| crystal | space group | case | functional | remark | result | measured |
|---|---|---|---|---|---|---|
| monoclinic Ca4MgS6Sr | C2/m | - | PBEsol | - | optical absorption threshold at 10 per micron 3.267 eV; reflectivity at 589 nm 19.40 %; index of refraction n for 589 nm light 2.574; optical constant k at λ = 589 nm 0.000; index of refraction n for 193 nm light 2.268; optical constant k at λ = 193 nm 1.793 | - |
| tetragonal FO3ScSr2 | P4/nmm | - | HSE06 | - | theoretical band-gap energy 5.22 eV | FO3ScSr2 (K2MgF4-type layered perovskite, I4/mmm): band gap = 5.38 eV (powder, diffuse reflectance spectroscopy) |
| rhombohedral CuInS | R-3m | - | PBEsol | - | ΔHf -0.02 eV per atom | - |
| tetragonal CaTiO3 | I4/mcm | +1.5% uniaxial strain along [110] | evGW0@r2SCAN | - | theoretical band-gap energy 4.34 eV | unstrained CaTiO3 (Pnma): band gap = 3.4 eV |
| ramsdellite O2Ti | Pnma | -2.4% uniaxial strain along [001] | r2SCAN+D3(BJ) | - | V/N 11.0 Å3/atom | unstrained O2Ti (Pnma): volume = 11.43 Å³/atom (diffraction) |
| monoclinic Te4V2Zr | C2/m | - | PBEsol | not the ground state | electronic DOS in a window of about ±0.2 eV centered on the Fermi energy 0.756 states/eV per atom; spin polarisation near the Fermi level 55.66 %; highest spin magnetic moment among all atomic sites 1.870 Bohr magnetons | - |
| cubic Fe2GaTi | Fm-3m | - | r2SCAN+SOC | doubtful | magnetization M 0.91 Bohr magnetons per atom | - |
| hexagonal NbS4Se4W3 | P-6m2 | -2% biaxial strain in the (0001) plane | TM | - | electronic DOS in a window of about ±0.4 eV centered on the Fermi energy 0.253 states/eV per atom | - |
| Sr8RuRhO12 | R-3 | - | r2SCAN | doubtful | mh* (harmonic average over directions) 2.826 m_0 | - |
| tetragonal C2CuK | P4/mmm | - | r2SCAN | - | average electron effective mass 0.53 m_0 | - |
| rhombohedral Cd4MgS2Se3 | R3m | - | PET-OMat-S (machine-learned potential) | - | polycrystalline shear modulus in the Voigt-Reuss-Hill approximation 16.22 GPa; polycrystalline Young's modulus (Hill) 43.70 GPa; C11 73.83 GPa; C12 36.67 GPa; C13 32.26 GPa; C33 79.34 GPa | - |
| orthorhombic MgO5Zn4 | Immm | +1% biaxial strain in the (001) plane | PBEsol | - | average electron effective mass 0.20 m_0 | - |
| GeSe3 | P21/m | - | r2SCAN+rVV10 | - | d_min(Ge–first shell) 2.611 Å; longest Ge–X distance (X = first-shell neighbor) 3.046 Å | - |
| Ag3Cu3Pt | Cmcm | -0.5% biaxial strain in the (100) plane | PBEsol | - | V/N 14.1 Å3/atom | - |
| tetragonal F6K2LaNa | I4/m | -0.75% biaxial strain in the (001) plane | HSE06 | - | average electron effective mass 0.57 m_0 | - |
| orthorhombic AsSb2SeY4 | Imma | Imma order with 62% unlike pairs | PBEsol | - | ΔHf -1.46 eV per atom | - |
| tetragonal AlGeMn2Rh2Ti2 | P-4m2 | - | PBEsol | - | ΔHf -0.64 eV per atom | - |
| chalcopyrite CdSnP2 | I-42d | +2% biaxial strain in the (100) plane | PBEsol | doubtful: the gap is so narrow that the bands may be inverted | average electron effective mass 0.03 m_0 | unstrained CdSnP2 (chalcopyrite, I-42d): electron mass = 0.036 m_e (300 K) |
| Mg5CrNi2O8 | P4/mmm | - | LDA | doubtful: it includes the strain energy of another functional's geometry | ΔHf -2.03 eV per atom | - |
| monoclinic C6H6BrNO | P21 | - | LDA | doubtful: it includes the strain energy of another functional's geometry | ΔHf -0.23 eV per atom | - |
| triclinic C10H2CuF12O4 | P-1 | at 1 GPa | LDA | - | highest spin magnetic moment among all atomic sites 0.533 Bohr magnetons | - |
| monoclinic C4H5ClN2O4 | P21/c | at 3 GPa | rVV10 | doubtful: the result may have an error that comes from the set-up or the analysis | average electron effective mass 3.39 m_0 | - |
| AlVO4 | Cmcm | - | GW (G₀W₀@r2SCAN) | - | theoretical band-gap energy 5.49 eV | - |
| hexagonal InIr2Y | P63/mmc | - | PBEsol | - | ΔHf -0.39 eV per atom | - |
| monoclinic Al2S4Te | C2/m | - | r2SCAN+D4 | - | theoretical band-gap energy 1.91 eV | - |
| monoclinic NaS2Sb | C2/m | - | r2SCAN | - | lattice constant a 12.71 Å; b-axis lattice constant 5.549 Å; cell parameter along the c axis 5.867 Å; crystallographic density Dx 3.731 g cm⁻³; average nearest-neighbor distance ⟨dNN⟩ 2.579 Å; angle between the a and c axes of the conventional cell 116.0 deg | NaS2Sb (β, NaCl type, high-temperature modification, Fm-3m): density = 3.6 g/cm³ (X-ray density) |
| tetragonal Hg3N4W | I-42m | +2% uniaxial strain along [001], other dimensions held | MACE-MPA-0 (machine-learned potential) | - | strain-induced change in total energy 2.686 meV atom⁻¹; uniaxial stress (+ tensile, − compressive) 2.563 GPa | - |
| rhombohedral Na3SSe3V | R3m | - | PET-OMat-S+D3(BJ) (machine-learned potential) | - | ΔHf -0.81 eV per atom | - |
| cubic Al12W | Im-3 | - | LDA | - | electronic DOS in a window of about ±0.4 eV centered on the Fermi energy 0.342 states/eV per atom | - |
| trigonal CrHfMnO6 | P312 | - | PBEsol | - | ΔHf -2.42 eV per atom | - |
| monoclinic Mo8NbW2 | C2/m | +2.4% biaxial strain in the (001) plane, other dimensions held | PBEsol | - | electronic DOS in a window of about ±0.4 eV centered on the Fermi energy 0.587 states/eV per atom; strain-induced change in total energy 31.34 meV atom⁻¹; mean in-plane stress σ∥ (positive = tensile) 13.44 GPa | - |
| Zn2SnSSe2 | Imm2 | - | r2SCAN | - | V/N 20.8 Å3/atom | - |